First-principles data

Formula; Symmetry; System; lab value; Theory; Remark; Result
Ti3ZrCrN5; Cm; -; -; PET-OMat-S (machine-learned potential); -; mean atomic volume 10 Å³/atom
Pb3SSeTe (100); I4mm, #107; 8.7 Å slab; -; PBE; doubtful: it includes the strain energy of another functional's geometry; E_surf 0.1 J/m²
TaNbN (tantalum niobium nitride); P31m, #157; -; -; r2SCAN; -; near-Fermi-level density of states (DOS, window half-width ≈ 0.4 eV) 0.375 states/eV per atom
α-Cr2O3; -; -; ordered moment 2.48 μB (for Cr, spherical neutron polarimetry); LDA; -; maximum local spin moment 2.688 μB
NbSbF (11-20); R3m, #160; 4.6 Å slab; -; PET-MAD-S 1.6 (machine-learned potential); -; E_surf 0.6 J/m²
Bi2Sb2Se3Te3; C2/m, #12; -; -; r2SCAN+D4; -; calculated minimum direct band gap 0.218 eV
Zr2GeSi3N8; C2/m, #12; -; -; MACE-MPA-0 (machine-learned potential); -; mean atomic volume 11 Å³/atom
InGa2Al2P5 (indium gallium aluminum phosphide); R3m, #160; (11-20) surface, 7.8 Å slab; -; vdW-DF2; -; ionization potential 5.6 eV
InGaTe2 (indium gallium telluride); -; V_In⁰ center (site 2 of 2) in a sheet, 36-atom supercell, elemental reference states; -; PBE; -; defect formation energy 2.4 eV
NaLiNb2Br12 (sodium lithium niobium bromide); Pc, #7; ultrathin sheet, 1L nanosheet; -; PBE+D3(BJ); -; cleavage energy 0.3 J/m²
LaY3O6 (lanthanum yttrium oxide); P3m1, #156; V_Y⁰ center (site 2 of 3), supercell size: 30 atoms; -; r2SCAN+rVV10; -; "net spin magnetic moment per cell 3 μB; maximum local spin moment 0.521 μB"
anatase-type ZrO2; I41/amd; (110) surface, 5.6 Å film; -; HSE06@PBE; -; ionization potential 7.9 eV
In5NP3As; Imm2; -; -; PBEsol; without LO-TO splitting; highest optical phonon frequency at Γ 389 1/cm
GaAl4As5 (gallium aluminum arsenide); Imm2, #44; (100) surface, 8.0 Å slab; -; HSE06@PBE; -; calculated minimum direct band gap 1.779 eV
HfZrO4 (hafnium zirconium oxide); Pmmn, #59; Y_Zr center, on 1 of 8 sublattice sites; -; PBEsol; -; substitution energy 2.4 eV
Y2BNBr2; -; sheet; -; PW91; doubtful; workfunction 4.8 eV